Calculated properties

Calculations on tetragonal TaRuN (space group P4/nmm) with PET-OMat-S (machine-learned potential) yield a volume of 12.2 Å³/atom.
With PBEsol, we obtain for monoclinic Cu₂Al₂SeS₃ (space group C2) a volume of 18.8 Å³/atom.
Calculations on trigonal In₅AlAs₂Sb₄ (space group P3m1) (+2% (0001) biaxial strain) with SCAN+rVV10 yield a volume of 32.2 Å³/atom.
With r2SCAN, we obtain for monoclinic Fr₃AtI₂Br₃Cl₃ (space group Cm) a volume of 40.4 Å³/atom.
With r²SCAN+SOC, we obtain for tetragonal LaMgPd₂Zn (space group I-4m2) a volume of 20.2 Å³/atom.
With PET-OMAD-S (machine-learned potential), we obtain for orthorhombic InGaAl₂P₄ (space group Amm2) (+0.5% (001) biaxial strain) a volume of 21.6 Å³/atom.
With r2SCAN, we obtain for Pt3Mg (space group Pm-3m) a volume of 15.2 Å³/atom. Measurements on Pt3Mg (P4/mmm) find a volume of 14.00 Å³/atom (diffraction).
With PET-OMat-S (machine-learned potential), we obtain for tetragonal WFe₄ (space group I4/mmm) a volume of 12.4 Å³/atom.
With r2SCAN, we obtain for trigonal Sr₃Au₂Mg₂P₄ (space group P-3m1) a volume of 23.2 Å³/atom.
With HSE06, we obtain for hexagonal PtCu₂ (space group P-62m) a volume of 13.6 Å³/atom.
Calculations on rhombohedral NaLaS₂ (space group R-3m) with PET-OMat-S (machine-learned potential) yield a volume of 25.8 Å³/atom.
Calculations on rhombohedral Sn₄GeSi₃ (space group R3m) with GFN1-xTB (tight binding) yield a volume of 27.8 Å³/atom.
Calculations on TaNbCu3Al3 (space group P4mm) (-1.5% biaxial strain in the (001) plane) with PET-OMAD-S (machine-learned potential) yield a volume of 14.3 Å³/atom.
With r²SCAN+SOC, we obtain for rhombohedral In₄AlP₅ (space group R3m) a volume of 24.6 Å³/atom.
Calculations on orthorhombic Mg₃Au₂Cu (space group Cmmm) with PET-OMat-S (machine-learned potential) yield a volume of 17.3 Å³/atom.
Calculations on cubic ZnSiO₃ (space group Pm-3m) with r2SCAN yield a volume of 8.6 Å³/atom. When ZnSiO3 (C2/c) is measured, the volume is 11.05 Å³/atom (diffraction).
With HSE06, we obtain for Ti8Mo2NiPt (space group I4/mmm) (-0.75% biaxial strain in the (100) plane) a volume of 15.5 Å³/atom.
With PET-OMat-S (machine-learned potential), we obtain for AlB4P4Sb (space group I-4) a volume of 14.5 Å³/atom.
With optPBE-vdW, we obtain for La3AuGa2 (space group P4/mmm) (-1.5% biaxial strain in the (001) plane) a volume of 27.1 Å³/atom.
With r²SCAN+rVV10, we obtain for hexagonal Sr₂NiCuSb₂ (space group P-6m2) (+1.2% (0001) biaxial strain) a volume of 25.7 Å³/atom.
Calculations on trigonal BeZn₂Te₃ (space group P3m1) with HSEsol yield a volume of 25.9 Å³/atom.
Calculations on WMo2STe5 (space group Cm) with r²SCAN+rVV10 yield a volume of 24.8 Å³/atom.
Calculations on rhombohedral SbGa₃P₃As (space group R3m) with HSE06 yield a volume of 23.2 Å³/atom.
Calculations on orthorhombic Cs₃AuIBr (space group Imm2) with PBEsol yield a volume of 49.3 Å³/atom.
With HISS, we obtain for CuAu-ordered AgInSe₂ a volume of 27.8 Å³/atom. Experimentally, AgInSe2 (I-42d) has a volume of 27.00 Å³/atom (diffraction).
With BEEF-vdW, we obtain for monoclinic AuInSTe (space group Cc) a volume of 31.6 Å³/atom.
Calculations on rhombohedral Ga₃AlP₃As (space group R3m) with PBEsol yield a volume of 20.8 Å³/atom.
Calculations on hexagonal Mg₃La₃Zn₂Al (space group P-62m) with r2SCAN yield a volume of 25.7 Å³/atom.
Calculations on orthorhombic SiGe (space group Pmma) (+1.5% (010) biaxial strain) with PET-OMat-S (machine-learned potential) yield a volume of 22.5 Å³/atom.
Calculations on monoclinic SiSSe (space group C2/m) (-3% (001) biaxial strain) with vdW-DF3-opt1 (remark: doubtful: it relaxed to a cell whose proportions differ from the given one's by over 8%) yield a volume of 24.2 Å³/atom.
Calculations on SrPbF6 (space group R-3m) with PET-MAD-S 1.6+D3(BJ) (machine-learned potential) yield a volume of 14.4 Å³/atom. Experimentally, SrPbF6 (P42/mmc) has a volume of 15.20 Å³/atom (diffraction).
With r2SCAN, we obtain for tetragonal AgCu₂Al (space group I4/mmm) a volume of 13.6 Å³/atom.